Computed values

Q: What does r²SCAN+D3(BJ)-ATM give for Hf₃ZrC₂Sn₂ [No. 156] (remark: doubtful: it includes the strain energy of another functional's geometry)?
A: The formation energy is -0.90 eV per atom.

Task: estimate the HSE06 result for Va_Ga× (next to 1 As and 3 Sb) in Ga₄InAsSb₄ [No. 8] (30-atom cell) (remark: doubtful).
Answer: theoretical widest gap near the Fermi level 0.381 eV

Q: What does r²SCAN+rVV10 give for Va_W× (next to 3 S and 3 Te) in Mo₂W₂S₅Te₃ [No. 156] (48-atom cell)?
A: The mean outward shift of the defect site's first shell of neighbours is -0.006 Å and the largest shift of a host atom is 0.411 Å.

Q: What does MACE-MPA-0 (machine-learned potential) give for Pb_Sn in Sn₂Pt₄LaCa [No. 187] (1 in 8)?
A: The substitution energy is 0.90 eV.

Q: What does LDA give for Sn₂PtPd₂(100) surface [No. 36] (6.5 Å film) (remark: doubtful: it includes the strain energy of another functional's geometry)?
A: The surface energy is 1.50 J/m².

Task: estimate the vdW-DF-cx result for I substituting for Se (site 1 of 3) in Si2SSe3 [Cm] (1 in 24).
Answer: net spin moment of the cell 0.999 μB and largest spin moment on one atom 0.123 μB

Q: What does r²SCAN+rVV10 give for Si_In (8-fold site) in In₉Mg₂Sr₃ [No. 12] (1 in 18)?
A: The substitution energy is 1.05 eV.

Task: estimate the r2SCAN result for Ga_La× in Ga₂LaSr [No. 2] (32-atom cell, from the pure elements).
Answer: formation energy 1.70 eV

Q: What does r2SCAN give for Ga_Al× in AlGa₃NAs₃ [No. 25] (32-atom cell)?
A: The theoretical widest gap near the Fermi level is 0.273 eV and the theoretical gap between filled and empty levels is 0.273 eV.

Task: estimate the DD-RSH-CAM result for Ba substituting for Lu in LuF3 [Pm-3m] (1 in 8) (remark: doubtful: the run may have ended in a false, metastable or unconverged electronic or spin state).
Answer: theoretical widest gap near the Fermi level 10.12 eV, theoretical gap between filled and empty levels 0.000 eV, net spin moment of the cell 1 μB and largest spin moment on one atom 0.266 μB

Task: estimate the r²SCAN+D3(BJ) result for Va_Ga× in ordered Sc₀.₇₅Ga₀.₂₅N [No. 12] (32-atom cell) (remark: doubtful: the moment doesn't fit the electron count, so bands are partly filled on this k-mesh).
Answer: net spin moment of the cell 1.427 μB and largest spin moment on one atom 0.205 μB

Q: What does MEAM (force field) give for Cu₃Pt(100) surface [No. 139] (5.6 Å film)?
A: The surface energy is 1.67 J/m².

Task: estimate the HSE06 result for Cu₆Co₃Ti₂Zr [No. 69].
Answer: formation energy 0.03 eV per atom

Task: estimate the SOGGA result for Ta₂MgSe₄ [No. 58].
Answer: mean electron effective mass 0.48 electron masses

Task: estimate the LDA result for a neutral Se vacancy (next to 3 Sn) in SnZnSe2 [P63mc] (32-atom cell, from the pure elements) (remark: doubtful: it includes the strain energy of another functional's geometry).
Answer: formation energy 1.47 eV

Q: What does LDA give for a two-dimensional crystal of YBr₃?
A: The electron affinity is 3.54 eV.

Q: What does LDA give for Va_Pb× in ZrRu₂PbO₆ [No. 146] (40-atom cell)?
A: The density of states within about 0.4 eV of the Fermi level is 0.728 states/eV per atom, the spin polarisation near the Fermi level is -3.62 %, the net spin moment of the cell is 1.585 μB and the largest spin moment on one atom is 0.200 μB.

Task: estimate the HSE06 result for Zr_Ta in TaTlF₆ [No. 225] (1 in 4) (remark: doubtful: the run may have ended in a false, metastable or unconverged electronic or spin state).
Answer: theoretical widest gap near the Fermi level 4.297 eV, theoretical gap between filled and empty levels 0.000 eV, net spin moment of the cell 0.307 μB and largest spin moment on one atom 0.248 μB

Q: What does PBEsol give for VTaHfC₂ [No. 160]?
A: The lowest optical phonon at the zone centre (negative if imaginary) is 84.99 cm⁻¹.

Q: What does r2SCAN give for Hg3Zn12S3AsSe11 [Cm]?
A: The lattice constant a is 6.944 Å, the lattice constant b is 12.03 Å and the lattice constant c is 16.86 Å.

Q: What does OFR2 give for Lu_V in monazite-type VLaO₄ (1 in 4) (remark: doubtful)?
A: The theoretical widest gap near the Fermi level is 2.106 eV.
As measured, undoped VLaO4 (monoclinic monazite, P21/c) has a band gap of 3.5 eV (powder).

Task: estimate the HSE06 result for a (110) film of HfAu2Zn (about 9 Å thick, with Zr for the outermost Hf).
Answer: theoretical band gap 0.00 eV

Task: estimate the HSE06 result for AlZr₂N(112̄0) surface [No. 166] (4.8 Å film).
Answer: theoretical band gap 0.00 eV

Q: What does HSE06 give for Va_Sb× (site 2 of 3) in Cu₁₁Sb₃ [No. 6] (28-atom cell, Cu-rich) (remark: doubtful: it includes the strain energy of another functional's geometry)?
A: The formation energy is 1.55 eV.

Task: estimate the PBEsol result for Sn₂Mn [No. 140].
Answer: net magnetic moment 0.66 μB per atom

Q: What does MACE-MPA-0 (machine-learned potential) give for AlCo₂Ir [No. 123] (remark: doubtful: it relaxed to a cell whose proportions differ from the given one's by over 8%)?
A: The bulk modulus is 192 GPa.

Q: What does LDA give for Te_P× in La₂PTe [No. 160] (28-atom cell, from the pure elements) (remark: doubtful: it includes the strain energy of another functional's geometry)?
A: The formation energy is -0.13 eV.

Q: What does PBEsol give for Y_Rh× in PtRh₂Y₅ [No. 69] (32-atom cell)?
A: The density of states within about 0.4 eV of the Fermi level is 0.986 states/eV per atom.

Q: What does AM05 give for Ge₃Sn₂Pb₃ [No. 42]?
A: The density of states within about 0.4 eV of the Fermi level is 0.201 states/eV per atom.

Q: What does r²SCAN+rVV10 give for W_Mn× in Mn₄CrW [No. 216] (24-atom cell) (remark: doubtful)?
A: The density of states within about 0.4 eV of the Fermi level is 1.021 states/eV per atom, the spin polarisation near the Fermi level is 15.42 %, the net spin moment of the cell is 19.79 μB and the largest spin moment on one atom is 2.287 μB.

Q: What does r²SCAN+rVV10 give for Ga_Cr× in Ga₃Cr [No. 136] (32-atom cell, Ga-rich)?
A: The formation energy is 1.78 eV.

Q: What does r2SCAN give for the (11-20) surface of RbTlS [P3m1] (10.7 Å film)?
A: The ionization potential is 3.92 eV.